Computed values

formula & space group & functional & result & expt. \\
\hline
anti-litharge CuI & - & r2SCAN+D4 & electron band mass 0.25 m_0 & CuI (F-43m): electron mass = 0.3 m_e (quoted handbook value) \\
orthorhombic GeS & Pnma & DFT-r2SCAN & electronic part of the relative permittivity (ε$_{el}$) 10.64 & electronic permittivity = 14.8 (along c) \\